Calculated properties

Crystal  Space group  Case  Method  Remark  Result  experimental value
Ag6Si2O7  P2/c  -  r²SCAN  -  E_f -1.29 eV per atom  -
inverse spinel NiFe2O4  Imma  temperature: 300, mass of: Ni, mass: 183.8  Boltzmann equation in r2SCAN+U, with Ni's mass set to 183.8  without scattering by spins  average lattice thermal conductivity at 300 K (BTE, r2SCAN+U) with the atomic mass of one element changed 21.03 W/mK; lattice thermal conductivity along the most conductive direction at 300 K from the Boltzmann transport equation (r2SCAN+U, atomic mass of one element changed) 21.71 W/mK; κ_lat along the lowest-conductivity axis (T = 300 K, BTE, r²SCAN+U, mass of one atomic species changed) 20.23 W/mK; κ_L,max/κ_L,min at 300 K with the mass of one element modified (r²SCAN+U, BTE) 1.07; isotopically pure κ_lat at 300 K (orientational average, phonon BTE, r²SCAN+U, mass substitution on one element) 21.64 W/mK; κ_lat(300 K) along the a axis from the BTE with r2SCAN+U force constants and mass substitution on one element 21.15 W/mK  -
Sr2La2O5  Cmce  -  HSE06  -  volume 15.9 Å³ per atom  -
Co2AlO4  Imma  -  r²SCAN  -  magnetization M 0.00 μB/atom  -
Cr4SiS8  F-43m  -  r2SCAN, quasi-harmonic to first order  -  mean linear thermal expansion coefficient at 300 K from r2SCAN 9.3 ppm/K; average linear thermal expansion coefficient from 300 to 1000 K calculated with r2SCAN 10.3 ppm/K; r2SCAN-calculated mean Grüneisen constant at 300 K 0.916; constant-volume thermal pressure coefficient at 300 K from the r2SCAN functional 1.81 MPa/K  -
RbInW2O8  P-3m1  -  r²SCAN  -  volume 18.9 Å³ per atom  volume = 18.70 Å³/atom (diffraction)
MgBeSn2P4  I-4  -  r2SCAN+rVV10  -  calculated density 3.70 g/cc; E_hull (compound itself excluded from the hull) 27 meV/atom; cohesive energy (E_coh) 3.68 eV per atom  -
Cu2CdSiTe2S2  C2  -  HSE06  without LO-TO splitting  highest optical phonon frequency at Γ 485 1/cm  -
scheelite-type EuMoO4  -  -  Boltzmann equation in the hybrid HSE06  without scattering by spins  κ_lat anisotropy (most conductive over least conductive direction) at T = 300 K in HSE06 1.18; lowest principal lattice thermal conductivity κ_lat at T = 300 K with the HSE06 hybrid functional 2.51 W/mK; HSE06-BTE ⟨κ_l⟩ at 300 K 2.82 W/mK  -
FeNi4  I4/m  (231) surface plane  r²SCAN  -  electron work function 4.52 eV  FeNi4 (Fm-3m): work function = 5 eV
Zn2SnS4  I-42m  -  PBEsol, with the gap widened to HSE06's  -  ε_∞ (scissor-corrected to the HSE06 gap) 5.5; static dielectric constant ε_0 with a scissor correction to the HSE06 gap 8.6  -
dolomite-type MnSn(BO3)2  -  (01-12) surface plane  r2SCAN+U  -  ionization potential (IP) 7.00 eV  -